P substituting for N in La4N2Se3 (space group C2/c) (1 in 8) was studied in HSE, where its theoretical max. energy gap near E$_F$ equals 1.938 eV and its theoretical highest occupied to lowest unoccupied eigenvalue gap equals 1.938 eV.

Experiment gives undoped ZrO2 (tetragonal, P42/nmc) a band gap of 5.8 eV. Within DD-r2SCANH, Ag$_{\mathrm{Zr}}$ in t-ZrO$_2$ (12.5% Ag-doped) is found to have a theoretical max. energy gap near E$_F$ of 3.493 eV, a theoretical highest occupied to lowest unoccupied eigenvalue gap of 1.782 eV, a M$_{tot}$ per cell of 1 μ_B and a largest local spin magnetic moment μ$_{spin}$ of 0.266 μ_B.

Cl substituting for O in H3OBr (space group R3m) (1 in 9) was studied in r2SCAN+D3(BJ)-ATM, where its theoretical max. energy gap near E$_F$ equals 4.744 eV and its theoretical highest occupied to lowest unoccupied eigenvalue gap equals 0.000 eV.

In$_{\mathrm{Ti}}$ in Hf$_2$TiSiC$_4$ (space group No. 156) (substituted fraction x = 1/4) was studied in GGA-PBEsol (remark: doubtful: the moment doesn't fit the electron count, so bands are partly filled on this k-mesh), where its theoretical max. energy gap near E$_F$ equals 0.804 eV and its theoretical highest occupied to lowest unoccupied eigenvalue gap equals 0.000 eV.

In substituting for Cd in CdHg2SeTe2 (space group C2) (1 in 4) was studied in HSE, where its theoretical max. energy gap near E$_F$ equals 0.552 eV and its theoretical highest occupied to lowest unoccupied eigenvalue gap equals 0.000 eV.

Al$_{\mathrm{Sn}}$ in SnWO$_5$ (space group No. 5) (substituted fraction x = 1/4) was studied in HSE (remark: doubtful), where its theoretical max. energy gap near E$_F$ equals 2.042 eV.

Neutral Sn$_{\mathrm{Cu}}$ in a sheet of Cu$_2$SnBr$_6$ (36-atom simulation cell) was studied in r²SCAN, where its theoretical max. energy gap near E$_F$ equals 2.276 eV and its theoretical highest occupied to lowest unoccupied eigenvalue gap equals 0.000 eV.

As measured, undoped Mg3V2O8 (Cmce) has an optical gap of 3.85 eV (fundamental absorption boundary, optical absorption). Nb$_{\mathrm{V}}$ in Mg$_3$V$_2$O$_8$ (space group No. 166) (substituted fraction x = 1/4) was studied in DD-PBE0, where its theoretical max. energy gap near E$_F$ equals 6.043 eV and its theoretical highest occupied to lowest unoccupied eigenvalue gap equals 6.043 eV.

In the lab, AgCNS (C2/c) shows a band gap of 3.4 eV (powder, nanostructure, diffuse reflectance). Within DD-r2SCANH, orthorhombic AgCNS is found to have a theoretical max. energy gap near E$_F$ of 4.502 eV and a theoretical highest occupied to lowest unoccupied eigenvalue gap of 4.502 eV.

Within HSE, Ga3Al2BAs6 (space group C2) is found to have a theoretical max. energy gap near E$_F$ of 1.812 eV and a theoretical highest occupied to lowest unoccupied eigenvalue gap of 1.812 eV.

Cd$_{\mathrm{Ga}}$ (site 2 of 2) in Ga$_2$AlB$_2$P$_5$ (space group No. 8) (substituted fraction x = 1/10) was studied in HSE, where its theoretical max. energy gap near E$_F$ equals 1.163 eV and its theoretical highest occupied to lowest unoccupied eigenvalue gap equals 0.000 eV.

Within HSE, NaBS$_2$ (space group No. 167) is found to have a theoretical max. energy gap near E$_F$ of 3.521 eV and a theoretical highest occupied to lowest unoccupied eigenvalue gap of 3.521 eV.

Within HSE, SrSi$_7$P$_{10}$ (space group No. 1) is found to have a theoretical max. energy gap near E$_F$ of 1.357 eV and a theoretical highest occupied to lowest unoccupied eigenvalue gap of 1.357 eV.

Within r²SCAN, Ca2GeS4 (space group P21) is found to have a theoretical max. energy gap near E$_F$ of 2.853 eV and a theoretical highest occupied to lowest unoccupied eigenvalue gap of 2.853 eV.

Within HSE, Se$_{\mathrm{S}}$ (next to 1 Ag, 1 Ga and 2 Zn) in AgZnGaS$_3$ (space group No. 8) (substituted fraction x = 1/18) is found to have a theoretical max. energy gap near E$_F$ of 1.844 eV and a theoretical highest occupied to lowest unoccupied eigenvalue gap of 1.844 eV.

A neutral Zn interstitial in Zn4SSe2Te (space group Amm2) (32-atom cell) was studied in DD-RSH-CAM, where its theoretical max. energy gap near E$_F$ equals 1.506 eV and its theoretical highest occupied to lowest unoccupied eigenvalue gap equals 1.506 eV.

Pb$_{\mathrm{In}}$ in InGaSSe (space group No. 10) (substituted fraction x = 1/8) was studied in HSE, where its theoretical max. energy gap near E$_F$ equals 0.601 eV and its theoretical highest occupied to lowest unoccupied eigenvalue gap equals 0.000 eV.

Within PBEsol+SOC, N substituting for S in Cs4SSe (space group R-3m) (1 in 4) is found to have a theoretical max. energy gap near E$_F$ of 0.595 eV and a theoretical highest occupied to lowest unoccupied eigenvalue gap of 0.595 eV.

Neutral V$_{\mathrm{Se}}$ (site 1 of 3) in Pb$_6$Se$_5$Te (space group No. 12) (36-atom simulation cell) was studied in HSE (remark: doubtful), where its theoretical max. energy gap near E$_F$ equals 0.313 eV.

Measurements on undoped Ag2ZnSiS4 (Pc) find an optical gap of 3.28 eV (at an unstated temperature, by diffuse reflectance spectroscopy). Within r2SCAN0, Bi$_{\mathrm{S}}$ (site 4 of 4) in wurtz-kesterite Ag$_2$ZnSiS$_4$ (substituted fraction x = 1/16) is found to have a theoretical max. energy gap near E$_F$ of 1.997 eV, a theoretical highest occupied to lowest unoccupied eigenvalue gap of 1.997 eV, a M$_{tot}$ per cell of 1 μ_B and a largest local spin magnetic moment μ$_{spin}$ of 0.266 μ_B.

MgC$_2$ (space group No. 136) was studied in DD-r2SCANH, where its theoretical max. energy gap near E$_F$ equals 4.795 eV and its theoretical highest occupied to lowest unoccupied eigenvalue gap equals 4.795 eV.

Within HSE, neutral V$_{\mathrm{As}}$ (site 3 of 6) in InGa$_3$Al$_2$As$_6$ (space group No. 1) (24-atom simulation cell) is found to have a theoretical max. energy gap near E$_F$ of 0.210 eV and a theoretical highest occupied to lowest unoccupied eigenvalue gap of 0.000 eV.

In experiments on SnS1.6Se0.4 (alloy, P-3m1), the band gap is 1.9 eV (300 K, piezoreflectance). Sn5S8Se2 (space group P-3m1) was studied in RS-DDH, where its theoretical max. energy gap near E$_F$ equals 1.612 eV and its theoretical highest occupied to lowest unoccupied eigenvalue gap equals 1.612 eV.

Experimentally, YTaO4 (P2/c) has an optical gap of 5.1 eV (at an unstated temperature, from absorption and luminescence, on a powder). Rh$_{\mathrm{Y}}$ in M'-type YTaO$_4$ (substituted fraction x = 1/4) was studied in DFT-LDA, where its theoretical max. energy gap near E$_F$ equals 1.477 eV and its theoretical highest occupied to lowest unoccupied eigenvalue gap equals 1.477 eV.